DFT results

| crystal | space group | system | method | remark | result | experimental value |
|---|---|---|---|---|---|---|
| Li2PbGeTe4 | #82 | - | PBEsol | - | density 4.913 g/cm³; mean distance to the nearest neighbour 2.708 Å; lattice constant a 6.470 Å; lattice constant c 12.98 Å; mean distance from the Te site to its 4 nearest neighbours 2.818 Å | - |
| ordered Cd0.5Hg0.5Te | #123 | - | PBEsol | - | formation energy -0.16 eV/atom | - |
| In2AlP2Sb | #44 | - | PET-OMat-S (machine-learned potential) | - | formation energy -0.22 eV/atom | - |
| Li4BN2Cl | P4/mmm | - | PBEsol | - | calculated smallest direct gap 2.598 eV | - |
| ordered Sc0.5In0.5N | #156 | - | MACE-MPA-0 (machine-learned potential) | - | bulk modulus 116 GPa | - |
| TaRuN (tantalum ruthenium nitride) | #129 | - | PBEsol | - | density of states within about 0.2 eV of the Fermi level 0.717 states/eV per atom; shear modulus (Hill average) 165.8 GPa; Young's modulus (Hill average) 424.4 GPa; elastic constant C11 554.9 GPa; elastic constant C12 281.6 GPa; elastic constant C13 195.4 GPa | - |
| Ruddlesden-Popper strontium orthotitanate | - | under 8 GPa pressure | GLLB-SC | doubtful | hole mass (harmonic mean over directions) 1.785 m_e | - |
| In2SbCl | #166 | - | PBEsol | - | lattice constant a 4.421 Å; lattice constant c 20.19 Å; density 5.638 g/cm³; mean distance to the nearest neighbour 3.016 Å; shortest distance from Sb to its first shell of neighbours 2.972 Å; longest distance from Sb to its first shell of neighbours 2.972 Å | - |
| delafossite silver aluminate | #166 | uniaxial strain ∥ [0001]: -3.6% | PET-OMat-S (machine-learned potential) | - | volume 11.1 Å³/atom | unstrained AgAlO2 (P63/mmc): volume 11.09 Å³/atom (diffraction) |
| double perovskite Cs2CuBiCl6 | #225 | - | PBEsol | - | volume 27.8 Å³/atom | - |
| Zn-In compound ZnIn | #12 | - | PBE | doubtful | mean Fermi velocity 13.12 10⁵ m/s | - |
| SnSi2 (tin silicide) | #12 | - | PET-OMat-S (machine-learned potential) | - | volume 24.9 Å³/atom | - |
| akimotoite (magnesium metasilicate) | #148 | uniaxial strain ∥ [0001]: +2% | PBEsol | - | lattice constant a 4.735 Å; lattice constant c 13.86 Å; density 3.717 g/cm³; mean distance to the nearest neighbour 1.822 Å; shortest distance from Si to its first shell of neighbours 1.776 Å; longest distance from Si to its first shell of neighbours 1.831 Å | unstrained MgSiO3 (ilmenite, R-3): a = 4.722, c = 13.56 Å (hexagonal setting, powder X-ray diffraction), density 3813 kg/m³ |
| sodium metasilicate (Na2SiO3) | #36 | +2% biaxial strain in (010), no Poisson relaxation | WC | doubtful | hole mass (harmonic mean over directions) 3.247 m_e | - |
| Ti-Ta-Nb-Co compound TiTaNbCo9 | #99 | -1.6% (100) biaxial strain | MACE-MPA-0 (machine-learned potential) | - | volume 11.8 Å³/atom | - |
| A15 niobium-germanium | - | - | r2SCAN | - | volume 17.0 Å³/atom | volume 17.25 Å³/atom (diffraction) |
| ordered Ge0.5Si0.5O2 | #20 | +2% strain along the [001] axis, no transverse cell relaxation | HSE06@PBE | - | calculated band gap 6.32 eV | - |
| W3VS8 (tungsten vanadium sulfide) | #25 | - | GFN1-xTB (tight binding) | - | lowest optical phonon at the zone centre (negative if imaginary) 20.09 cm⁻¹ | - |
| Ru-Co-Al compound Ru3Co3Al2 | #187 | - | LDA | - | magnetic moment 0.38 μB/atom | - |
| GaAl2As2Sb | P3m1 | - | LDA | - | formation energy -0.27 eV/atom | - |
| MgZr2O5 (magnesium zirconium oxide) | #63 | -0.75% (001) biaxial strain | PBEsol | - | energy relative to the unstrained cell 1.783 meV/atom; mean in-plane stress, positive in tension -2.606 GPa | - |
| MgPdTe4 (magnesium palladium telluride) | #14 | - | SevenNet-0 (machine-learned potential) | - | lowest optical phonon at the zone centre (negative if imaginary) 22.04 cm⁻¹ | - |
| TiNi5 | F-43m | - | MACE-MPA-0 (machine-learned potential) | - | formation energy -0.22 eV/atom | - |
| HfSiCSn | P3m1 | - | LDA | doubtful: it includes the strain energy of another functional's geometry | formation energy 0.38 eV/atom | - |
| Li2Fe3AsO8 | #166 | - | PBE+U | - | magnetic moment 0.36 μB/atom | - |
| TiNbO4 | Cmmm | +2.25% shear strain between [001] and [010] | LDA | - | density of states within about 0.2 eV of the Fermi level 0.561 states/eV per atom | - |
| MgSiSe3 | #8 | under 1.5 GPa pressure | rVV10 | doubtful | electron effective mass 0.91 m_e | - |
| ordered Ga0.5Al0.5Sb0.75As0.25 | #8 | - | SevenNet-0 (machine-learned potential) | - | elastic Debye temperature 219.5 K | - |
| Mo-Ir-Pt-Ag compound Mo4IrPt2Ag | #25 | - | r2SCAN+rVV10 | - | density of states within about 0.2 eV of the Fermi level 0.616 states/eV per atom | - |
| proustite silver thioarsenite | - | - | r2SCAN | doubtful: it includes the strain energy of another functional's geometry | formation energy -0.16 eV/atom | formation enthalpy -111 kJ/mol (by high-temperature calorimetry) |
| SnSi5 (tin silicide) | #156 | +1% (0001) biaxial strain | PBE | - | strain normal to the (0001) plane -0.399 % | - |
| ordered In0.5Al0.5P0.5Sb0.5 | #25 | -1% (001) biaxial strain | LDA (VWN) | doubtful: the gap is so narrow that the bands may be crossed or inverted | calculated smallest direct gap 0.078 eV | - |